Q: What does PBEsol give for Nb2Co3Pd (space group C2)?
A: The E_f is -0.1 eV atom⁻¹.

Q: What does r2SCAN give for BaSrLaRuO6 (space group R3) (remark: not the ground state)?
A: The E_f is -2.6 eV atom⁻¹.

Q: What does PBEsol give for Ca₃MgCu₂ intermetallic (space group P4/mmm)?
A: The E_f is 0.0 eV atom⁻¹.

Q: What does vdW-DF-C09 give for fluorite-type PtAl2 (space group Fm-3m)?
A: The E_f is -0.9 eV atom⁻¹.
When PtAl2 (Fm-3m) is measured, the formation enthalpy is -252 kJ/mol (quoted from the de Boer and Pretorius compilations).

Q: What does SCAN+rVV10 give for PdTaNbS₄Se₂ (space group Cm)?
A: The E_f is -0.9 eV atom⁻¹.

Task: estimate the vdW-DF-cx result for HfZrIr₄Ga₂ intermetallic (space group Cmmm) (remark: doubtful: it includes the strain energy of another functional's geometry).
Answer: E_f -0.8 eV atom⁻¹

Task: estimate the vdW-DF-cx result for MgGa₂ intermetallic (space group R32).
Answer: E_f -0.1 eV atom⁻¹
Measurements on MgGa2 (phase not stated) find a formation enthalpy of -27.72 kJ/mol (derived from measured fusion and liquid mixing enthalpies, fusion and mixing calorimetry).

Task: estimate the optB86b-vdW result for calcium yttrium gallium silicide (CaYGaSi) (space group Amm2).
Answer: E_f -0.7 eV atom⁻¹

Task: estimate the HSE06 result for GeSc4STe6 (space group P-3m1) (remark: doubtful: it includes the strain energy of another functional's geometry).
Answer: E_f -1.2 eV atom⁻¹

Q: What does SevenNet-l3i5 (machine-learned potential) give for RuRhNiAl₃ intermetallic (space group P4mm)?
A: The E_f is -0.8 eV atom⁻¹.

Q: What does SevenNet-0 (machine-learned potential) give for Si₃GeN₄O₂ (space group P1)?
A: The E_f is -1.4 eV atom⁻¹.

Q: What does PBEsol give for InGa2Al (space group Pmmm)?
A: The E_f is 0.0 eV atom⁻¹.

Q: What does r2SCAN+rVV10 give for CdSiO₃ (space group R3̄)?
A: The E_f is -2.3 eV atom⁻¹.
Experimentally, CdSiO3 (phase not stated) has a formation enthalpy of -1189 kJ/mol (298 K).

Q: What does r2SCAN give for zirconium niobium silicide (Zr₂NbSi₂) (space group P4/mbm)?
A: The E_f is -0.9 eV atom⁻¹.

Q: What does HSE06 give for ZrCu2Ga (space group P4/mmm) (remark: doubtful: it includes the strain energy of another functional's geometry)?
A: The E_f is -0.2 eV atom⁻¹.

Q: What does r2SCAN+D3(BJ) give for hexagonal InGaO3 (space group P63/mmc)?
A: The E_f is -2.0 eV atom⁻¹.